{"compound": "PbCl2-type barium dibromide", "method": "RPBE", "volume [Å^3/atom]": 39.2, "lab value": "volume = 33.90 Å³/atom (diffraction)"}
{"compound": "vacancy-ordered double perovskite rubidium hexabromostannate(IV)", "space_group": "Fm-3m", "method": "r2SCANh", "volume [Å^3/atom]": 34.5}
{"compound": "Fe2(SeO3)3", "space_group": "P63/m", "method": "PBE+D3", "remark": "D3 may have made this false", "volume [Å^3/atom]": 14.3, "lab value": "volume = 14.04 Å³/atom (293 K, diffraction)"}
{"compound": "rhenium tetraboride", "space_group": "P63/mmc", "method": "DFT (r2SCAN)", "volume [Å^3/atom]": 8.0}
{"compound": "MoSi2-type OsAl2", "method": "r2SCANh", "volume [Å^3/atom]": 13.7}
{"compound": "spinel zinc gallium oxide", "space_group": "Fd-3m", "method": "rVV10", "volume [Å^3/atom]": 10.9}
{"compound": "LaAuSb2", "space_group": "P4/nmm", "method": "B3LYP", "volume [Å^3/atom]": 27.8, "lab value": "volume = 25.66 Å³/atom (diffraction)"}
{"compound": "CsGdCdSe3", "space_group": "Cmcm", "method": "LAK", "volume [Å^3/atom]": 33.6, "lab value": "volume = 31.48 Å³/atom (153 K, diffraction)"}
{"compound": "hcp scandium", "space_group": "P63/mmc", "method": "PBEsol, at 300 K with vibrations, on the crystal relaxed again in that", "volume [Å^3/atom]": 23.9, "lab value": "volume = 25.00 Å³/atom (diffraction)"}
{"compound": "iron(III) oxychloride", "space_group": "Pmmn", "method": "LAK", "volume [Å^3/atom]": 16.7, "lab value": "volume = 16.47 Å³/atom (diffraction)"}
{"compound": "BaCuB2O5", "space_group": "C2", "method": "revPBE", "volume [Å^3/atom]": 14.2, "lab value": "volume = 13.04 Å³/atom (diffraction)"}
{"compound": "Cr3C2", "space_group": "Pnma", "method": "BLYP", "volume [Å^3/atom]": 9.1, "lab value": "volume = 8.98 Å³/atom (diffraction)"}